Relaxed structures from a DFT study of Pb on Bi's site in Bi2Se3 (R-3m)

They can include metastable forms and reference structures, such as a clean host or a free molecule. Learned potentials proposed many of the starting structures, and made any amorphous part.

A periodic cell (Bi19PbSe30, charge -1), relaxed in r2SCAN+rVV10:
50
Lattice="-10.3616 3.5894 0 -4.1447 -4.7858 -9.76 -6.217 -5.9823 9.76" pbc="T T T"
Bi -12.447 -2.401 -7.863
Bi -8.292 -2.372 -7.848
Se -14.507 -3.585 -6.292
Se -10.364 -3.56 -6.305
Se -6.21 -3.561 -6.305
Se -12.445 -0.005 -6.306
Se -16.584 -4.793 -3.482
Se -12.439 -4.796 -3.478
Se -8.301 -4.79 -3.468
Se -14.524 -1.203 -3.469
Se -10.393 -1.209 -3.478
Se -6.226 -1.221 -3.472
Bi -18.66 -5.994 -1.936
Bi -14.515 -5.968 -1.916
Bi -10.369 -5.979 -1.93
Bi -6.219 -5.979 -1.917
Bi -12.443 -2.389 -1.915
Bi -8.284 -2.397 -1.905
Bi -4.156 -2.401 -1.903
Bi -10.384 1.179 -1.922
Se -16.581 -7.188 -0.015
Se -12.439 -7.184 -0.015
Se -8.29 -7.175 -0.009
Se -14.521 -3.621 -0.031
Se -10.38 -3.59 -0.013
Se -6.255 -3.58 -0.021
Se -12.402 0.01 -0.028
Se -8.284 0.01 -0.024
Se -4.143 0.009 -0.003
Bi -10.365 -8.38 1.901
Bi -16.59 -4.759 1.939
Bi -12.428 -4.756 1.94
Bi -8.271 -4.809 1.944
Bi -10.363 -1.222 1.936
Bi -6.193 -1.199 1.929
Bi -2.096 -1.202 1.934
Pb -14.498 -1.2 1.986
Se -14.508 -5.953 3.479
Se -10.371 -5.986 3.461
Se -6.319 -6.027 3.529
Se -12.31 -2.435 3.528
Se -8.258 -2.385 3.471
Se -4.137 -2.265 3.515
Se -8.322 -7.206 6.291
Se -14.502 -3.59 6.263
Se -10.354 -3.618 6.281
Se -6.223 -3.603 6.275
Bi -12.445 -4.78 7.818
Bi -8.304 -4.787 7.829
Se -16.568 -2.393 9.742

A periodic cell (Bi19PbSe30, charge +1), relaxed in r2SCAN+rVV10:
50
Lattice="-10.3616 3.5894 0 -4.1447 -4.7858 -9.76 -6.217 -5.9823 9.76" pbc="T T T"
Bi -12.443 -2.389 -7.84
Bi -8.287 -2.399 -7.844
Se -14.523 -3.563 -6.296
Se -10.367 -3.564 -6.301
Se -6.208 -3.577 -6.299
Se -12.432 0.004 -6.283
Se -16.604 -4.809 -3.472
Se -12.456 -4.816 -3.459
Se -8.284 -4.829 -3.475
Se -14.491 -1.223 -3.476
Se -10.35 -1.224 -3.465
Se -6.207 -1.205 -3.472
Bi -4.133 -2.394 -1.951
Bi -18.674 -5.977 -1.924
Bi -14.527 -5.972 -1.913
Bi -10.369 -5.985 -1.919
Bi -6.21 -5.998 -1.922
Bi -12.442 -2.405 -1.909
Bi -8.284 -2.414 -1.924
Bi -10.361 1.193 -1.935
Se -16.6 -7.175 -0.001
Se -12.431 -7.17 -0.005
Se -8.274 -7.173 0.007
Se -14.494 -3.585 0.004
Se -10.328 -3.585 0.013
Se -6.181 -3.577 -0.008
Se -12.457 -0.015 -0.003
Se -8.32 -0.033 -0.016
Se -4.166 0 -0.024
Se -0.037 -0.008 -0.02
Bi -10.359 -8.382 1.914
Bi -12.439 -4.797 1.945
Bi -8.292 -4.792 1.945
Bi -10.372 -1.202 1.942
Bi -6.223 -1.18 1.912
Bi -2.085 -1.187 1.911
Bi -16.576 -4.793 1.95
Pb -14.514 -1.168 1.974
Se -14.49 -5.984 3.49
Se -10.348 -5.98 3.49
Se -6.219 -5.981 3.504
Se -12.446 -2.393 3.494
Se -8.295 -2.375 3.479
Se -4.16 -2.327 3.486
Se -8.248 -7.174 6.239
Se -10.401 -3.587 6.247
Se -14.528 -3.597 6.275
Se -6.234 -3.59 6.275
Bi -12.437 -4.767 7.817
Bi -8.299 -4.771 7.799

A periodic cell (Bi19PbSe30, atomic moments summing to 0.7 μB), relaxed in r2SCAN+rVV10:
50
Lattice="-10.3616 3.5894 0 -4.1447 -4.7858 -9.76 -6.217 -5.9823 9.76" pbc="T T T"
Bi -12.447 -2.393 -7.856
Bi -8.292 -2.386 -7.85
Se -14.514 -3.574 -6.297
Se -10.369 -3.56 -6.306
Se -6.212 -3.57 -6.307
Se -12.44 -0.001 -6.299
Se -16.595 -4.797 -3.478
Se -12.448 -4.802 -3.468
Se -8.29 -4.81 -3.471
Se -14.505 -1.215 -3.467
Se -10.37 -1.218 -3.467
Se -6.215 -1.216 -3.47
Bi -18.668 -5.986 -1.937
Bi -14.522 -5.965 -1.919
Bi -10.367 -5.98 -1.928
Bi -6.212 -5.988 -1.914
Bi -12.436 -2.396 -1.906
Bi -8.28 -2.408 -1.912
Bi -4.142 -2.398 -1.925
Bi -10.375 1.181 -1.923
Se -16.593 -7.18 -0.011
Se -12.437 -7.176 -0.012
Se -8.284 -7.174 0
Se -14.507 -3.601 -0.012
Se -10.351 -3.591 0.002
Se -6.217 -3.579 -0.013
Se -12.428 -0.003 -0.015
Se -8.304 -0.012 -0.021
Se -4.155 0.006 -0.015
Bi -10.362 -8.38 1.904
Bi -16.582 -4.78 1.94
Bi -12.43 -4.78 1.942
Bi -8.28 -4.802 1.943
Bi -10.364 -1.213 1.939
Bi -6.206 -1.186 1.922
Bi -2.091 -1.194 1.919
Pb -14.502 -1.187 2.004
Se -14.499 -5.97 3.481
Se -10.359 -5.983 3.475
Se -6.278 -6.011 3.521
Se -12.367 -2.421 3.517
Se -8.276 -2.378 3.475
Se -4.149 -2.283 3.507
Se -8.286 -7.191 6.267
Se -14.519 -3.595 6.27
Se -10.382 -3.601 6.262
Se -6.231 -3.595 6.27
Bi -12.445 -4.774 7.815
Bi -8.305 -4.777 7.807
Se -6.234 -5.983 9.738

A periodic cell (Bi19PbSe30, charge +1), relaxed in r2SCAN+rVV10:
50
Lattice="-10.3616 3.5894 0 -4.1447 -4.7858 -9.76 -6.217 -5.9823 9.76" pbc="T T T"
Bi -12.473 -2.456 -7.863
Bi -8.278 -2.43 -7.847
Se -14.513 -3.6 -6.259
Se -10.368 -3.585 -6.294
Se -6.198 -3.579 -6.281
Se -12.481 -0.092 -6.291
Se -16.6 -4.823 -3.501
Se -12.434 -4.78 -3.468
Se -8.304 -4.797 -3.495
Se -14.52 -1.251 -3.465
Se -10.405 -1.202 -3.489
Se -6.2 -1.22 -3.477
Bi -8.332 -2.395 -1.963
Bi -10.275 1.197 -2.006
Bi -18.652 -5.97 -1.891
Bi -14.513 -5.955 -1.92
Bi -6.255 -6.037 -1.945
Bi -10.357 -5.946 -1.916
Bi -4.262 -2.501 -1.872
Bi -12.476 -2.411 -1.869
Se -6.142 -3.51 -0.158
Se -8.351 0.009 -0.083
Se -12.439 -7.244 -0.048
Se -8.274 -7.187 0.009
Se -16.578 -7.138 0.036
Se -14.54 -3.63 -0.021
Se -4.117 -0.016 -0.023
Se -10.289 -3.607 0.051
Se -12.581 -0.103 0.143
Bi -10.387 -8.431 1.877
Bi -12.5 -4.753 1.901
Bi -6.166 -1.178 1.932
Bi -2.071 -1.213 1.937
Bi -16.643 -4.893 1.998
Bi -10.376 -1.225 1.958
Bi -8.392 -4.844 2.075
Pb -14.524 -1.194 2.066
Se -14.497 -6.002 3.484
Se -10.436 -5.974 3.474
Se -12.368 -2.448 3.514
Se -8.268 -2.395 3.486
Se -4.139 -2.259 3.512
Se -6.613 -6.214 3.974
Se -7.941 -7.005 5.827
Se -14.454 -3.633 6.291
Se -10.352 -3.599 6.26
Se -6.173 -3.525 6.269
Bi -8.238 -4.71 7.735
Bi -12.368 -4.821 7.847
Se -6.222 -5.982 9.745

A periodic cell (Bi37PbSe57, charge +1), relaxed in r2SCAN+rVV10 with forces of up to 0.14 eV/Å left:
95
Lattice="-4.1447 9.5717 -9.76 -14.5063 3.5894 0 -4.1447 11.9646 9.76" pbc="T T T"
Bi -12.465 11.883 -7.869
Bi -16.584 11.955 -7.856
Bi -8.288 11.941 -7.843
Se -4.144 7.171 -6.321
Se -14.511 10.738 -6.305
Se -10.357 10.735 -6.325
Se -6.218 10.742 -6.312
Se -16.587 14.344 -6.302
Se -12.477 14.256 -6.321
Se -8.305 14.312 -6.308
Se -12.105 16.948 -3.893
Se -10.352 6.003 -3.486
Se -6.215 5.997 -3.468
Se -16.591 9.556 -3.487
Se -12.422 9.594 -3.467
Se -8.288 9.567 -3.472
Se -4.173 9.55 -3.485
Se -14.526 13.139 -3.459
Se -10.341 13.145 -3.492
Se -6.233 13.163 -3.498
Se -16.586 16.715 -3.472
Se -8.182 16.749 -3.481
Bi -12.434 12.013 -1.951
Bi -18.723 15.538 -1.952
Bi -10.237 15.571 -2.028
Bi -12.327 19.248 -2.028
Bi -12.413 4.807 -1.937
Bi -8.287 4.812 -1.936
Bi -4.151 4.833 -1.896
Bi -14.491 8.409 -1.93
Bi -10.349 8.382 -1.933
Bi -6.222 8.382 -1.903
Bi -16.639 11.9 -1.924
Bi -8.256 11.945 -1.908
Bi -6.138 15.551 -1.922
Bi -16.534 19.128 -1.945
Bi -8.226 19.18 -1.909
Bi -14.674 15.455 -1.831
Se -16.544 14.381 -0.065
Se -8.315 14.39 -0.072
Se -10.351 17.956 -0.062
Se -12.417 21.504 -0.074
Se -10.362 3.594 -0.014
Se -6.222 3.638 0.036
Se -2.066 3.621 0.01
Se -12.437 7.182 0
Se -8.296 7.18 0.018
Se -4.144 7.221 0.009
Se -10.322 10.746 0.042
Se -14.535 10.792 -0.011
Se -6.196 10.771 -0.02
Se -12.413 14.367 -0.024
Se -18.606 17.937 -0.031
Se -14.477 17.943 -0.041
Se -20.702 21.547 -0.032
Se -16.565 21.514 -0.048
Bi -6.307 5.857 1.948
Bi -14.526 5.985 1.923
Bi -10.412 5.955 1.884
Bi -16.617 9.599 1.902
Bi -12.516 9.582 1.896
Bi -8.433 9.571 1.944
Bi -6.213 13.133 1.891
Bi -14.481 13.176 1.914
Bi -10.385 13.191 1.902
Bi -16.538 16.784 1.901
Bi -12.419 16.756 1.877
Bi -8.289 16.754 1.881
Bi -18.649 20.314 1.893
Bi -14.495 20.318 1.879
Bi -10.355 20.318 1.88
Pb -4.365 9.455 2.347
Se -10.457 8.394 3.44
Se -8.295 11.987 3.44
Se -6.218 15.547 3.418
Se -18.634 15.628 3.442
Se -14.475 15.575 3.447
Se -10.347 15.577 3.442
Se -12.419 19.142 3.433
Se -16.557 19.154 3.445
Se -14.534 8.379 3.459
Se -16.527 11.976 3.469
Se -12.431 11.984 3.454
Se -6.648 8.12 3.93
Se -10.335 10.825 6.25
Se -14.464 10.767 6.273
Se -6.15 10.879 6.278
Se -16.554 14.381 6.275
Se -12.417 14.389 6.268
Se -8.272 14.404 6.287
Se -18.628 17.995 6.28
Bi -14.463 13.166 7.805
Bi -10.335 13.177 7.786
Bi -6.183 13.254 7.839
Se -18.632 15.558 9.739

A periodic cell (Bi37PbSe57, atomic moments summing to 0.7 μB), relaxed in r2SCAN+rVV10:
95
Lattice="-4.1447 9.5717 -9.76 -14.5063 3.5894 0 -4.1447 11.9646 9.76" pbc="T T T"
Se -4.146 9.568 -9.758
Bi -16.584 11.957 -7.837
Bi -12.437 11.954 -7.842
Bi -8.295 11.961 -7.836
Se -4.147 7.173 -6.292
Se -14.505 10.76 -6.293
Se -10.361 10.759 -6.291
Se -6.219 10.762 -6.291
Se -12.432 14.342 -6.296
Se -16.574 14.351 -6.294
Se -8.289 14.35 -6.289
Se -10.36 5.988 -3.46
Se -6.212 5.991 -3.457
Se -16.578 9.575 -3.46
Se -12.431 9.576 -3.458
Se -8.283 9.577 -3.457
Se -4.146 9.575 -3.456
Se -14.507 13.17 -3.457
Se -10.363 13.168 -3.458
Se -6.218 13.168 -3.462
Se -16.572 16.75 -3.458
Se -12.432 16.758 -3.477
Se -8.289 16.755 -3.459
Bi -12.428 4.793 -1.916
Bi -8.279 4.797 -1.915
Bi -4.139 4.806 -1.903
Bi -14.5 8.382 -1.915
Bi -10.349 8.382 -1.914
Bi -6.206 8.382 -1.9
Bi -16.576 11.964 -1.911
Bi -12.427 11.973 -1.914
Bi -8.273 11.962 -1.906
Bi -14.517 15.55 -1.904
Bi -18.652 15.56 -1.913
Bi -10.359 15.556 -1.917
Bi -6.211 15.558 -1.916
Bi -16.574 19.146 -1.919
Bi -12.431 19.15 -1.916
Bi -8.288 19.15 -1.912
Se -10.362 3.589 0.002
Se -6.217 3.59 0.004
Se -2.07 3.59 0.006
Se -12.432 7.178 0.004
Se -8.288 7.177 0.005
Se -4.14 7.18 0.001
Se -14.505 10.763 0.003
Se -10.359 10.767 0.003
Se -6.213 10.77 -0.002
Se -16.573 14.36 -0.002
Se -12.43 14.353 0.006
Se -8.294 14.364 -0.004
Se -18.65 17.949 0.002
Se -10.37 17.949 0.002
Se -14.512 17.954 0.002
Se -20.725 21.539 0.001
Se -16.578 21.533 -0.002
Se -12.431 21.538 -0.001
Bi -14.512 5.973 1.921
Bi -10.364 5.974 1.919
Bi -6.226 5.976 1.928
Bi -16.576 9.568 1.932
Bi -12.439 9.565 1.915
Bi -8.294 9.56 1.927
Bi -14.509 13.141 1.94
Bi -10.362 13.154 1.919
Bi -6.216 13.161 1.925
Bi -12.447 16.74 1.921
Bi -8.3 16.746 1.919
Bi -16.595 16.755 1.937
Bi -18.66 20.334 1.919
Bi -14.51 20.334 1.919
Bi -10.37 20.333 1.924
Pb -4.135 9.573 1.991
Se -6.258 8.343 3.5
Se -14.499 8.361 3.467
Se -10.366 8.372 3.462
Se -16.529 11.925 3.5
Se -12.426 11.956 3.47
Se -8.287 11.959 3.465
Se -14.512 15.544 3.471
Se -10.366 15.55 3.466
Se -18.658 15.611 3.494
Se -6.226 15.555 3.464
Se -16.578 19.146 3.469
Se -12.438 19.133 3.467
Se -14.508 10.777 6.294
Se -10.361 10.777 6.3
Se -6.22 10.781 6.305
Se -16.582 14.364 6.3
Se -12.434 14.367 6.299
Se -8.287 14.368 6.297
Se -18.647 17.953 6.295
Bi -14.5 13.168 7.844
Bi -10.35 13.174 7.84
Bi -6.214 13.177 7.844

A periodic cell (Bi37PbSe57, charge -1), relaxed in r2SCAN+rVV10:
95
Lattice="-4.1447 9.5717 -9.76 -14.5063 3.5894 0 -4.1447 11.9646 9.76" pbc="T T T"
Bi -16.586 11.96 -7.83
Bi -12.435 11.966 -7.831
Bi -8.294 11.98 -7.832
Se -4.151 7.176 -6.273
Se -14.509 10.77 -6.272
Se -10.362 10.775 -6.274
Se -6.224 10.772 -6.274
Se -12.448 14.347 -6.269
Se -16.587 14.355 -6.274
Se -8.292 14.371 -6.26
Se -10.359 5.983 -3.482
Se -6.217 5.984 -3.481
Se -16.579 9.577 -3.477
Se -12.434 9.575 -3.483
Se -8.286 9.572 -3.482
Se -4.147 9.573 -3.471
Se -14.517 13.166 -3.478
Se -10.375 13.17 -3.492
Se -6.211 13.16 -3.481
Se -16.58 16.746 -3.474
Se -12.44 16.752 -3.48
Se -8.278 16.754 -3.493
Bi -12.434 4.789 -1.931
Bi -8.28 4.788 -1.927
Bi -4.143 4.805 -1.909
Bi -14.509 8.385 -1.918
Bi -10.357 8.386 -1.929
Bi -6.208 8.382 -1.904
Bi -16.579 11.974 -1.903
Bi -12.426 11.977 -1.931
Bi -8.274 11.961 -1.913
Bi -18.646 15.55 -1.904
Bi -14.515 15.548 -1.903
Bi -10.368 15.549 -1.935
Bi -6.216 15.552 -1.932
Bi -16.567 19.135 -1.918
Bi -12.434 19.13 -1.933
Bi -8.292 19.143 -1.936
Se -10.366 3.586 0
Se -6.221 3.576 -0.007
Se -2.073 3.58 -0.004
Se -4.15 7.141 -0.025
Se -12.434 7.176 0.001
Se -8.296 7.172 0.002
Se -14.509 10.776 0.008
Se -10.371 10.77 -0.009
Se -6.25 10.785 -0.026
Se -16.553 14.374 -0.015
Se -12.416 14.361 -0.001
Se -8.288 14.368 -0.009
Se -18.65 17.948 0.01
Se -14.488 17.955 0.007
Se -10.362 17.952 0.003
Se -20.72 21.536 0.003
Se -16.579 21.534 0.004
Se -12.427 21.545 0.003
Se -8.288 21.53 0
Bi -14.515 5.98 1.926
Bi -10.367 5.977 1.935
Bi -12.43 9.569 1.927
Bi -10.348 13.15 1.922
Bi -12.448 16.737 1.927
Bi -8.295 16.743 1.925
Bi -18.654 20.34 1.934
Bi -14.506 20.339 1.928
Bi -10.368 20.337 1.928
Bi -6.227 6.01 1.961
Bi -8.268 9.548 1.958
Bi -16.57 9.6 1.961
Pb -4.144 9.569 1.993
Bi -14.523 13.136 1.961
Bi -6.19 13.152 1.96
Bi -16.608 16.741 1.962
Se -6.318 8.316 3.548
Se -14.498 8.362 3.485
Se -10.377 8.37 3.487
Se -12.41 11.96 3.485
Se -8.279 11.953 3.496
Se -14.512 15.549 3.5
Se -10.361 15.545 3.483
Se -6.227 15.566 3.489
Se -12.436 19.14 3.486
Se -16.571 19.16 3.489
Se -16.474 11.907 3.551
Se -18.65 15.669 3.55
Se -14.483 10.758 6.286
Se -10.362 10.758 6.276
Se -6.206 10.763 6.268
Se -8.287 14.342 6.269
Se -16.574 14.357 6.271
Se -12.43 14.355 6.275
Se -18.647 17.969 6.284
Bi -14.5 13.157 7.83
Bi -10.347 13.165 7.829
Bi -6.222 13.169 7.826

A periodic cell (Bi37PbSe57, charge +1), relaxed in r2SCAN+rVV10:
95
Lattice="-4.1447 9.5717 -9.76 -14.5063 3.5894 0 -4.1447 11.9646 9.76" pbc="T T T"
Bi -12.455 11.893 -7.856
Bi -16.581 11.958 -7.843
Bi -8.281 11.952 -7.828
Se -4.146 7.173 -6.294
Se -14.512 10.742 -6.283
Se -10.357 10.742 -6.299
Se -6.22 10.751 -6.285
Se -16.591 14.346 -6.279
Se -12.481 14.265 -6.286
Se -8.305 14.327 -6.282
Se -12.112 16.94 -3.877
Se -10.348 5.998 -3.509
Se -6.213 5.992 -3.489
Se -4.171 9.549 -3.505
Se -16.59 9.557 -3.506
Se -12.422 9.585 -3.496
Se -8.285 9.563 -3.493
Se -14.52 13.141 -3.483
Se -10.342 13.146 -3.509
Se -6.229 13.153 -3.516
Se -16.584 16.716 -3.495
Se -8.193 16.751 -3.517
Bi -12.42 4.802 -1.952
Bi -12.439 12 -1.961
Bi -18.718 15.532 -1.956
Bi -10.245 15.563 -2.026
Bi -16.546 19.131 -1.954
Bi -12.338 19.238 -2.025
Bi -8.291 4.809 -1.946
Bi -4.154 4.827 -1.905
Bi -14.496 8.4 -1.944
Bi -10.354 8.377 -1.945
Bi -6.226 8.376 -1.913
Bi -16.636 11.908 -1.937
Bi -8.257 11.939 -1.916
Bi -14.652 15.471 -1.867
Bi -6.152 15.55 -1.945
Bi -8.236 19.176 -1.929
Se -16.515 14.396 -0.099
Se -8.307 14.385 -0.066
Se -10.347 17.957 -0.058
Se -12.418 21.512 -0.067
Se -10.363 3.594 -0.012
Se -6.222 3.644 0.041
Se -2.065 3.615 0.006
Se -12.437 7.183 0
Se -8.297 7.179 0.018
Se -4.139 7.226 0.006
Se -10.319 10.745 0.042
Se -14.528 10.789 -0.012
Se -6.186 10.767 -0.014
Se -12.417 14.366 -0.027
Se -18.616 17.942 -0.033
Se -14.48 17.942 -0.046
Se -20.706 21.544 -0.037
Se -16.568 21.517 -0.045
Bi -14.523 5.989 1.931
Bi -10.407 5.957 1.896
Bi -16.606 9.605 1.91
Bi -12.503 9.584 1.91
Bi -6.199 13.141 1.902
Bi -14.474 13.187 1.915
Bi -10.374 13.193 1.911
Bi -16.534 16.783 1.901
Bi -12.411 16.763 1.89
Bi -8.282 16.755 1.898
Bi -18.648 20.321 1.905
Bi -14.489 20.325 1.892
Bi -10.348 20.326 1.897
Bi -6.307 5.873 1.97
Bi -8.423 9.569 1.964
Pb -4.417 9.424 2.374
Se -6.217 15.551 3.45
Se -14.531 8.38 3.482
Se -10.454 8.391 3.473
Se -16.533 11.99 3.477
Se -12.433 11.992 3.471
Se -8.29 11.986 3.463
Se -18.622 15.618 3.457
Se -14.479 15.582 3.465
Se -10.348 15.576 3.466
Se -16.557 19.149 3.461
Se -12.42 19.146 3.456
Se -6.664 8.122 3.949
Se -14.469 10.769 6.242
Se -10.333 10.819 6.231
Se -6.155 10.862 6.245
Se -16.553 14.379 6.247
Se -12.416 14.384 6.245
Se -8.275 14.394 6.264
Se -18.629 17.985 6.25
Bi -14.473 13.162 7.792
Bi -10.343 13.174 7.779
Bi -6.192 13.239 7.82
Se -18.632 15.557 9.736

A periodic cell (Bi19PbSe30, charge +1), relaxed in r2SCAN+rVV10:
50
Lattice="-10.3616 3.5894 0 -4.1447 -4.7858 -9.76 -6.217 -5.9823 9.76" pbc="T T T"
Bi -8.281 -2.354 -7.85
Bi -12.448 -2.312 -7.806
Se -14.48 -3.556 -6.285
Se -10.374 -3.505 -6.298
Se -6.162 -3.506 -6.299
Se -12.426 0.014 -6.273
Se -8.282 -5.201 -3.905
Se -16.532 -4.831 -3.461
Se -12.455 -4.793 -3.489
Se -14.497 -1.193 -3.482
Se -10.349 -1.167 -3.484
Se -6.209 -1.167 -3.48
Bi -10.381 -6.053 -2.037
Bi -6.173 -6.004 -1.964
Bi -10.421 1.232 -1.954
Bi -18.63 -5.979 -1.943
Bi -14.464 -5.96 -1.897
Bi -4.166 -2.4 -1.891
Bi -12.399 -2.343 -1.905
Bi -8.257 -2.276 -1.894
Se -8.239 -0.131 -0.094
Se -16.578 -7.175 -0.01
Se -8.282 -7.164 -0.029
Se -12.361 -7.137 -0.033
Se -10.348 -3.571 -0.033
Se -6.252 -3.554 -0.029
Se -12.405 0.03 -0.038
Se -4.148 0.022 0.026
Se -0.048 -0.015 0.036
Se -14.549 -3.378 0.055
Bi -10.318 -8.304 1.894
Bi -8.265 -4.767 1.896
Bi -16.561 -4.733 1.931
Bi -12.413 -4.736 1.939
Bi -10.401 -1.22 1.916
Bi -6.23 -1.138 1.976
Bi -2.024 -1.091 1.974
Pb -14.537 -1.093 2.111
Se -6.298 -6.013 3.511
Se -14.489 -5.934 3.473
Se -10.368 -5.935 3.47
Se -12.373 -2.403 3.511
Se -8.292 -2.363 3.464
Se -4.143 -1.946 3.906
Se -8.326 -7.174 6.277
Se -6.266 -3.665 6.276
Se -14.486 -3.562 6.254
Se -10.321 -3.527 6.283
Bi -12.413 -4.717 7.781
Bi -8.333 -4.798 7.868

A periodic cell (Bi19PbSe30, charge +1), relaxed in HSE06 with forces of up to 0.17 eV/Å left:
50
Lattice="-10.3616 3.5894 0 -4.1447 -4.7858 -9.76 -6.217 -5.9823 9.76" pbc="T T T"
Bi -12.478 -2.46 -7.876
Bi -8.272 -2.436 -7.859
Se -14.517 -3.599 -6.294
Se -10.362 -3.587 -6.329
Se -6.19 -3.576 -6.32
Se -12.475 -0.097 -6.322
Se -16.604 -4.82 -3.466
Se -8.304 -4.8 -3.465
Se -10.402 -1.194 -3.458
Se -12.437 -4.776 -3.431
Se -14.526 -1.261 -3.433
Se -6.217 -1.219 -3.449
Bi -8.337 -2.395 -1.953
Bi -10.25 1.202 -2.012
Bi -18.659 -5.963 -1.872
Bi -6.261 -6.041 -1.932
Bi -14.514 -5.945 -1.907
Bi -10.354 -5.942 -1.909
Bi -4.29 -2.513 -1.851
Bi -12.489 -2.408 -1.857
Se -6.139 -3.507 -0.163
Se -12.438 -7.258 -0.058
Se -8.361 0.017 -0.096
Se -8.275 -7.196 0.002
Se -16.58 -7.127 0.045
Se -14.537 -3.632 -0.029
Se -4.123 -0.019 -0.016
Se -10.284 -3.616 0.062
Se -12.583 -0.102 0.145
Bi -10.38 -8.443 1.855
Bi -12.499 -4.749 1.893
Bi -10.375 -1.23 1.948
Bi -6.155 -1.171 1.93
Bi -2.074 -1.215 1.925
Bi -16.648 -4.911 1.988
Pb -14.491 -1.187 2.049
Bi -8.416 -4.847 2.085
Se -14.496 -6.005 3.447
Se -10.444 -5.972 3.449
Se -12.343 -2.46 3.492
Se -8.275 -2.399 3.455
Se -4.135 -2.236 3.493
Se -6.634 -6.227 3.983
Se -7.91 -6.977 5.807
Se -14.447 -3.637 6.32
Se -10.357 -3.602 6.294
Se -6.181 -3.519 6.297
Bi -8.236 -4.695 7.736
Bi -12.365 -4.831 7.857
Se -6.215 -5.976 9.752

A periodic cell (Bi19PbSe30, net moment 1 μB), relaxed in HSE06:
50
Lattice="-10.3616 3.5894 0 -4.1447 -4.7858 -9.76 -6.217 -5.9823 9.76" pbc="T T T"
Bi -12.446 -2.397 -7.866
Bi -8.289 -2.389 -7.861
Se -14.515 -3.579 -6.327
Se -10.368 -3.565 -6.336
Se -6.212 -3.573 -6.336
Se -12.441 -0.007 -6.329
Se -16.595 -4.791 -3.447
Se -12.447 -4.797 -3.439
Se -8.29 -4.806 -3.441
Se -14.506 -1.21 -3.437
Se -10.369 -1.213 -3.437
Se -6.215 -1.21 -3.439
Bi -18.671 -5.984 -1.928
Bi -14.524 -5.961 -1.91
Bi -10.37 -5.978 -1.918
Bi -6.214 -5.984 -1.903
Bi -12.438 -2.393 -1.896
Bi -8.283 -2.405 -1.903
Bi -4.143 -2.394 -1.915
Bi -10.378 1.184 -1.913
Se -16.593 -7.18 -0.011
Se -12.437 -7.175 -0.012
Se -8.284 -7.175 0
Se -14.506 -3.601 -0.012
Se -10.351 -3.591 0.002
Se -6.218 -3.578 -0.013
Se -12.428 -0.003 -0.015
Se -8.304 -0.013 -0.021
Se -4.155 0.005 -0.015
Bi -10.36 -8.383 1.894
Bi -16.58 -4.784 1.93
Bi -12.428 -4.782 1.932
Bi -8.278 -4.806 1.933
Bi -10.362 -1.216 1.929
Bi -6.204 -1.19 1.912
Bi -2.089 -1.196 1.91
Pb -14.5 -1.191 1.993
Se -10.359 -5.988 3.445
Se -8.277 -2.384 3.446
Se -14.498 -5.976 3.451
Se -6.277 -6.017 3.491
Se -12.367 -2.425 3.488
Se -4.149 -2.289 3.476
Se -8.285 -7.185 6.297
Se -14.519 -3.591 6.3
Se -10.383 -3.596 6.292
Se -6.231 -3.59 6.3
Bi -12.447 -4.77 7.826
Bi -8.307 -4.773 7.817
Se -6.234 -5.983 9.738

A periodic cell (Bi19PbSe30, charge -1), relaxed in HSE06:
50
Lattice="-10.3616 3.5894 0 -4.1447 -4.7858 -9.76 -6.217 -5.9823 9.76" pbc="T T T"
Bi -12.445 -2.404 -7.87
Bi -8.292 -2.376 -7.856
Se -14.507 -3.591 -6.321
Se -10.364 -3.564 -6.33
Se -6.212 -3.563 -6.33
Se -12.45 -0.01 -6.333
Se -16.585 -4.787 -3.455
Se -12.437 -4.789 -3.451
Se -10.395 -1.201 -3.453
Se -8.302 -4.783 -3.438
Se -14.524 -1.199 -3.441
Se -6.23 -1.216 -3.444
Bi -18.663 -5.991 -1.932
Bi -14.517 -5.965 -1.915
Bi -10.371 -5.974 -1.924
Bi -6.221 -5.976 -1.908
Bi -12.44 -2.384 -1.907
Bi -8.289 -2.391 -1.898
Bi -4.157 -2.395 -1.9
Bi -10.386 1.181 -1.916
Se -16.581 -7.189 -0.018
Se -12.441 -7.186 -0.017
Se -8.292 -7.176 -0.009
Se -14.521 -3.632 -0.038
Se -10.38 -3.59 -0.015
Se -6.265 -3.574 -0.028
Se -12.395 0.017 -0.033
Se -8.286 0.012 -0.028
Se -4.141 0.01 -0.005
Bi -10.364 -8.383 1.894
Bi -16.592 -4.764 1.933
Bi -12.416 -4.76 1.936
Bi -8.27 -4.817 1.939
Bi -10.356 -1.23 1.932
Bi -6.189 -1.198 1.927
Bi -2.095 -1.2 1.93
Pb -14.498 -1.205 1.981
Se -14.507 -5.958 3.447
Se -10.37 -5.995 3.436
Se -8.254 -2.392 3.449
Se -6.344 -6.049 3.506
Se -12.289 -2.452 3.503
Se -4.136 -2.243 3.493
Se -8.323 -7.201 6.32
Se -14.497 -3.583 6.29
Se -10.352 -3.622 6.31
Se -6.222 -3.597 6.303
Bi -12.45 -4.776 7.827
Bi -8.307 -4.784 7.834
Se -16.564 -2.391 9.74
